Calculated properties

According to PET-OMat-S (machine-learned potential), silver ferrite [R-3m] has a mean atomic volume of 12 Å³ per atom. Measurements on it find a volume of 12.39 Å³/atom (diffraction).
According to optB88-vdW, beta-silver aluminum oxide (under an applied pressure of 8 GPa) has a mean atomic volume of 12 Å³ per atom. Experiment gives AgAlO2 (Pna21) at ambient pressure a volume of 12.73 Å³/atom (diffraction).
According to DFT-PBEsol, GaAl2As3 [P3m1] has a mean atomic volume of 23 Å³ per atom.
According to DFT (LDA), Mo1 Re1 S4 [P-6m2] has a mean atomic volume of 17 Å³ per atom.